{"compound": "Na2AuPO4", "space_group": "I-42m, No. 121", "method": "MACE-MPA-0 (machine-learned potential)", "remark": "without LO-TO splitting", "highest phonon wavenumber at q = 0 (without LO–TO splitting) [cm⁻¹]": 910}
{"compound": "Cs2GeCl5Br", "space_group": "I4mm, No. 107", "system": "+1.6% [110] uniaxial strain, lateral dimensions fixed", "method": "r2SCAN", "remark": "without LO-TO splitting", "highest phonon wavenumber at q = 0 (without LO–TO splitting) [cm⁻¹]": 297}
{"compound": "B1 MgSe", "system": "strained +5.4% in shear between [110] and [001]", "method": "r2SCAN", "remark": "without LO-TO splitting", "highest phonon wavenumber at q = 0 (without LO–TO splitting) [cm⁻¹]": 183}
{"compound": "Ca2CdTeO6", "space_group": "R3, No. 146", "method": "r2SCAN", "remark": "without LO-TO splitting", "highest phonon wavenumber at q = 0 (without LO–TO splitting) [cm⁻¹]": 707}
{"compound": "CsVSe3", "space_group": "C2221", "method": "PET-OMat-S (machine-learned potential)", "remark": "without LO-TO splitting", "highest phonon wavenumber at q = 0 (without LO–TO splitting) [cm⁻¹]": 380}
{"compound": "PbHOBr", "space_group": "P63mc, No. 186", "method": "r2SCAN", "remark": "without LO-TO splitting", "highest phonon wavenumber at q = 0 (without LO–TO splitting) [cm⁻¹]": 3713}
{"compound": "ordered Ga0.2Al0.8As", "space_group": "R3m, No. 160", "method": "r2SCAN", "remark": "without LO-TO splitting", "highest phonon wavenumber at q = 0 (without LO–TO splitting) [cm⁻¹]": 390}
{"compound": "intermetallic Ba2AgMg", "space_group": "Amm2, No. 38", "method": "r2SCAN", "remark": "without LO-TO splitting", "highest phonon wavenumber at q = 0 (without LO–TO splitting) [cm⁻¹]": 177}
{"compound": "ordered Ge0.25Si0.75", "space_group": "Pmmn, No. 59", "measured": "Ge0.25Si0.75 (diamond-type random alloy, Fd-3m): highest zone-centre phonon = 502 cm⁻¹ (film, 300 K, Raman scattering)", "method": "r2SCAN", "remark": "without LO-TO splitting", "highest phonon wavenumber at q = 0 (without LO–TO splitting) [cm⁻¹]": 506}
{"compound": "Ga7PSb6", "space_group": "I-4m2", "method": "PBEsol", "remark": "without LO-TO splitting", "highest phonon wavenumber at q = 0 (without LO–TO splitting) [cm⁻¹]": 305}
{"compound": "cadmium mercury zinc selenide (CdHg2Zn2Se5)", "space_group": "I-4m2, No. 119", "method": "PBEsol", "remark": "without LO-TO splitting", "highest phonon wavenumber at q = 0 (without LO–TO splitting) [cm⁻¹]": 212}
{"compound": "SnTaAsO6", "space_group": "P312, No. 149", "method": "HISS", "remark": "without LO-TO splitting", "highest phonon wavenumber at q = 0 (without LO–TO splitting) [cm⁻¹]": 824}
{"compound": "Ba2V2Se2OF2", "space_group": "I4/mmm, No. 139", "method": "SevenNet-0 (machine-learned potential)", "remark": "not the ground state; without LO-TO splitting", "highest phonon wavenumber at q = 0 (without LO–TO splitting) [cm⁻¹]": 232}
{"compound": "vanadium rhodium antimonide (VRhSb)", "space_group": "F-43m, No. 216", "system": "under 2.5 GPa", "method": "PBEsol", "remark": "without LO-TO splitting", "highest phonon wavenumber at q = 0 (without LO–TO splitting) [cm⁻¹]": 234}
{"compound": "copper titanium selenide (Cu2TiSe3)", "space_group": "C2/m, No. 12", "method": "PBEsol", "remark": "without LO-TO splitting", "highest phonon wavenumber at q = 0 (without LO–TO splitting) [cm⁻¹]": 321}
{"compound": "magnesium lanthanum bismuth oxide (Mg2LaBiO6)", "space_group": "R-3, No. 148", "method": "PBEsol", "remark": "without LO-TO splitting", "highest phonon wavenumber at q = 0 (without LO–TO splitting) [cm⁻¹]": 612}